Task: estimate the DFT-PBEsol result for Ag2Se [I4/mmm].
Answer: cell volume per atom 21 Å³ per atom
Experiment gives Ag2Se (P212121) a volume of 19.80 Å³/atom (diffraction).

Q: What does PET-OMat-S (machine-learned potential) give for NbO4Zr [R-3m, rhombohedral]?
A: The cell volume per atom is 11 Å³ per atom.